First-principles data

[r²SCAN] Nb5Se4 (I4/m): calculated band gap = 0.00 eV [lab value: band gap = 0 eV (a metal, no gap)]
[r²SCAN] YCuOSe (P4/nmm): electronic permittivity by r2SCAN = 6.98
[r2SCAN+U] CaCuV2O7 (P2/c): free path beyond which half of the heat is carried at 300 K by the Boltzmann equation in r2SCAN+U = 3.4 nm, share of the heat-carrying phonons' scattering that is by four-phonon collisions at 300 K by the Boltzmann equation in r2SCAN+U = 31.0 %
[r2SCAN+U] K2MnO4 (potassium manganate) (Pnma): energy of formation = -1.69 eV per atom [lab value: formation enthalpy = -1180 kJ/mol, or -1.747 eV/atom (orthorhombic)]
[anisotropic Eliashberg theory in PBEsol] Ti3GeN2 (P63/mmc): superconducting temperature by anisotropic Eliashberg theory = 1.7 K
[r²SCAN] palmierite-type barium orthovanadate: calculated least direct gap = 4.35 eV [lab value: band gap = 3.57 eV (powder, UV-vis diffuse reflectance)]
[r²SCAN] Pt5AlP (P4/mmm): ratio of the second-greatest to the greatest of the three principal plasma energies = 0.82, share of sunlight that a flat surface absorbs = 41 %, transmittance of daylight through a film 10 nm thick = 13 %, plasmonic quality −ε1/ε2 at 633 nm = 0.00, reflectance at 633 nm = 62 %, contrast of the reflectance between polarisations at 633 nm = 5 points
[r2SCAN+rVV10] Sb3Te2 (R-3m): width of the hyperbolic range of photon energy = 0.00 eV, chroma C* = 2, lightness L* = 88, redness a* = 0.00, yellowness b* = -2, least plasma energy over polarisations = 4.63 eV
[G0W0@r2SCAN] Cu5GeP (P4/mmm): lifetime of electrons at 2 eV by G0W0 = 17.2 fs, inelastic mean free path of electrons at 2 eV by G0W0 = 11.6 nm, inelastic mean free path of electrons at 5 eV by G0W0 = 2.8 nm, lifetime of holes at 2 eV by G0W0 = 12.7 fs, inelastic mean free path of holes at 2 eV by G0W0 = 4.1 nm
[linear response in PBEsol] Y2RhSi (Amm2): electron-phonon coupling λ = 0.49
[Boltzmann equation in r2SCAN] cubic BaSnO3 (Pm-3m): share of the lattice thermal conductivity that is tunnelling between modes at 300 K by the Boltzmann equation in r2SCAN = 3.54 %, ratio of the best direction's lattice thermal conductivity to the worst's at 300 K by the Boltzmann equation in r2SCAN = 1.00, lattice thermal conductivity in its worst direction at 300 K by the Boltzmann equation in r2SCAN = 8.47 W/(m K), mean width of the phonons, as a share of their frequency, at 300 K by the Boltzmann equation in r2SCAN = 2.27 %, mean lattice thermal conductivity at 300 K by the Boltzmann equation in r2SCAN = 8.47 W/(m K), mean lattice thermal conductivity in r2SCAN at 300 K in grains of 20 nm = 4.41 W/(m K) [lab value: thermal conductivity = 9.7 W/(m K) (cubic, ceramic, 298 K)]
[r²SCAN] ZnInAsTe (I212121), temperature: 300: lattice thermal conductivity along c at 300 K by the Boltzmann equation in r2SCAN = 6.38 W/(m K)
[HSE] Y2(CN2)3 (yttrium carbodiimide) (R-3c): lattice thermal conductivity along a at 300 K by the Boltzmann equation in HSE06 = 2.76 W/(m K), lattice thermal conductivity along b at 300 K by the Boltzmann equation in HSE06 = 2.76 W/(m K), lattice thermal conductivity along c at 300 K by the Boltzmann equation in HSE06 = 4.74 W/(m K), free path beyond which half of the heat is carried at 300 K by the Boltzmann equation in HSE06 = 20.7 nm, mean lattice thermal conductivity with one isotope of each element at 300 K by the Boltzmann equation in HSE06 = 3.42 W/(m K), share of the heat-carrying phonons' scattering that is by four-phonon collisions at 300 K by the Boltzmann equation in HSE06 = 41.7 %
[HSE] InAsSe (P-1): calculated least direct gap = 0.67 eV
[r²SCAN] Sr9Sn3O2(10-10) surface (P-3m1): surface energy = 0.63 J/m²
[r2SCAN+rVV10] La2Rh3Bi2 (Pmmn): volume = 23.9 Å³ per atom
[r²SCAN] Cu5GaP (P4/mmm): net moment = 0.00 μB per atom
[HSE] zinc-blende magnesium oxide (remark: without LO-TO splitting): top optical phonon = 504 cm⁻¹ [lab value: MgO (rocksalt, Fm-3m): highest zone-centre phonon = 401 cm⁻¹ (powder, IR absorption)]
[r²SCAN] SmGa3(BO3)4 (R32): volume = 9.7 Å³ per atom
[r2SCAN+U] NiSiO3 (nickel metasilicate) (C2/c): volume = 10.7 Å³ per atom
[r²SCAN] Ca3Cu8Sn4 (P63mc): volume = 18.3 Å³ per atom
[r²SCAN] La2GdSi2(3 1 0) surface (P4/mbm): surface energy = 1.09 J/m²
[r²SCAN] Zr5N2 (C2/c): density = 6.62 g/cm³, energy above competing phases = 17 meV/atom, cohesive energy = 6.59 eV/atom, states at Fermi level = 0.57 per eV per atom
[r²SCAN] Rb2Au4Cd5 (Fmmm): shear modulus = 10 GPa, Young's modulus = 27 GPa
[r²SCAN] Cu2HgGeSe2S2 (C2): shear modulus = 27 GPa, Young's modulus = 71 GPa
[HSE] Cu3NbTe2Se2 (Cmm2): net moment = 0.00 μB per atom
[r²SCAN] Tm6Ni2Pb (Immm): ratio of the second-greatest to the greatest of the three principal plasma energies = 0.99, share of sunlight that a flat surface absorbs = 44 %, transmittance of daylight through a film 10 nm thick = 27 %, plasmonic quality −ε1/ε2 at 633 nm = 0.09, reflectance at 633 nm = 54 %, contrast of the reflectance between polarisations at 633 nm = 15 points
[HISS] Ga2TeS2 (I41md): calculated band gap by HISS = 3.38 eV, calculated excess of the least direct gap over the band gap by HISS = 0.14 eV
[r2SCAN+rVV10] SnH6S2Cl6 (P321): net moment = 0.00 μB per atom
[r2SCAN, from the optical spectrum] Co3AlSi5 (C2/c): plasma energy of the free electrons = 5.08 eV
[r²SCAN] HgTl5Te2(1 2 0) surface (Pbam): work function = 3.52 eV
[r2SCAN, for the best-conducting or the mean polarisation] Hf6O (R-3) (remark: above a zero of ε1 at 0.22 eV that is too damped to count): energy of the lowest plasmon for the best-conducting or the mean polarisation = 16.20 eV